DFT results

With DD-r²SCANH+SOC, we obtain for TeOF2 (No. 29) a calculated direct gap Eg,dir of 5.482 eV.
Calculations on the magnesium zinc oxide Mg5ZnO6 (No. 155) (-0.5% isotropic strain within the (0001) plane) with M06-SX yield a calculated direct gap Eg,dir of 4.901 eV.
With HISS, we obtain for Sr2CaSbBr2Cl (P4/mmm) a calculated direct gap Eg,dir of 2.541 eV.
Calculations on Pb3SnTe4 (P4/mmm) with DFT-HSE06 yield a calculated direct gap Eg,dir of 0.718 eV.
Calculations on Al3As2Sb (I-4m2) with DFT-HSE06 yield a calculated direct gap Eg,dir of 1.881 eV.
With DFT-HSE06, we obtain for SnZn3Se3Te (No. 160) (remark: doubtful) a calculated direct gap Eg,dir of 0.778 eV.
With DFT-HSE06, we obtain for anatase HfO2 (I41/amd) (+2% uniaxial strain along [001]) a calculated direct gap Eg,dir of 6.461 eV. Experimentally, unstrained HfO2 (phase not stated) has a smallest direct gap of 5.9 eV.
With DFT-PBEsol, we obtain for the sodium actinium yttrium sulfide Na2AcYS4 (No. 10) (at a pressure of 1.5 GPa) a calculated direct gap Eg,dir of 2.309 eV.
Calculations on the rubidium lithium zinc oxide RbLiZnO2 (No. 119) with DFT-HSE06 yield a calculated direct gap Eg,dir of 4.008 eV.
Calculations on CaGe3S4 (No. 6) (-2.4% isotropic strain within the (010) plane) with r²SCANh yield a calculated direct gap Eg,dir of 0.948 eV.
With DFT-HSE06, we obtain for Sb2Se3 (Fdd2) a calculated direct gap Eg,dir of 1.190 eV. In the lab, Sb2Se3 (orthorhombic, Pnma) shows a smallest direct gap of 1.17 eV (298 K).
Calculations on ilmenite-type ZnSnO3 (R-3) with DFT-HSE06 yield a calculated direct gap Eg,dir of 3.436 eV. Measurements on it find a band gap of 3.7 eV (powder, optical absorption).
Calculations on beta-PbO2 (-2.4% isotropic strain within the (100) plane) with vdW-DF3-opt1 yield a calculated direct gap Eg,dir of 0.434 eV.
Calculations on ZrSn2S4Se2 (No. 8) (+1.5% isotropic strain within the (010) plane) with r²SCAN50 yield a calculated direct gap Eg,dir of 4.093 eV.
Calculations on MgGa2SeS2Te (P1) with SOGGA11-X yield a calculated direct gap Eg,dir of 4.572 eV.
With HLE17, we obtain for GaAl2PAs2 (No. 156) (at a pressure of 1 GPa) a calculated direct gap Eg,dir of 1.785 eV.